Simulation summary

With vdW-DF3-opt2, we obtain for BiGaSe3 (space group Ama2) a net magnetization of 0.00 μB per atom.
With DFT-r2SCAN, we obtain for TiCoZn$_2$ intermetallic (space group F$\bar{4}$3m, no. 216) a cell volume per atom of 13.4 Å³/atom.
With DFT-r2SCAN, we obtain for magnesium silicide (Mg$_{15}$Si) (space group P$\bar{6}$m2, no. 187) a D$_{calc}$ of 1.87 g/cm3, a formation energy with respect to competing phases of 68 meV per atom, a crystal binding energy relative to isolated atoms of 1.87 eV atom⁻¹ and a density of states at the Fermi level of 0.42 per eV per atom.
With DFT-r2SCAN, we obtain for lithium thallium oxide (Li$_5$TlO$_4$) (space group Pmmn, no. 59) a cell volume per atom of 11.0 Å³/atom. In experiments on Li5TlO4 (P42/nmc), the volume is 10.34 Å³/atom (diffraction).
With r2SCAN+rVV10, we obtain for Cd2ZnS3 (space group Cmc21) a net magnetization of 0.00 μB per atom.
Calculations on tantalum telluride (TaTe$_2$) (space group R$\bar{3}$c, no. 167) with optB86b-vdW yield a D$_{calc}$ of 8.58 g/cm3, a formation energy with respect to competing phases of 57 meV per atom and a density of states at the Fermi level of 0.59 per eV per atom. In experiments on TaTe2 (phase not stated), the density is 9.4 g/cm³ (monoclinic).
Calculations on LaPd3Si (space group P4mm) with DFT-PBEsol yield a D$_{calc}$ of 8.85 g/cm3, a formation energy with respect to competing phases of 5 meV per atom and a density of states at the Fermi level of 0.58 per eV per atom.
Calculations on cadmium gallium oxide (CdGa$_4$O$_7$) (space group C2/c, no. 15) with DFT-HSE06 yield a theoretical minimum direct band gap of 3.81 eV and a theoretical fundamental gap including spin–orbit effects of 3.81 eV.
Calculations on the (213) surface of potassium manganese sulfide (KMnS$_2$) (space group I$\bar{4}$2d, no. 122) with DFT-r2SCAN (remark: may be polar) yield a γ$_{surf}$ of 0.45 J m⁻².
Calculations on 1T-NbS$_2$ with r2SCAN+D4 yield a bulk modulus B of 43 GPa. Measurements on NbS2 (phase not stated) find a bulk modulus of 57 GPa.
Calculations on lithium copper oxide (LiCuO$_2$) (space group Pnnm, no. 58) with DFT-r2SCAN yield a formation energy per atom of -1.23 eV atom⁻¹.
With DFT-HSE06, we obtain for magnesium beryllium telluride (MgBe$_4$Te$_5$) (space group Cmc2$_1$, no. 36) a theoretical minimum direct band gap of 3.28 eV.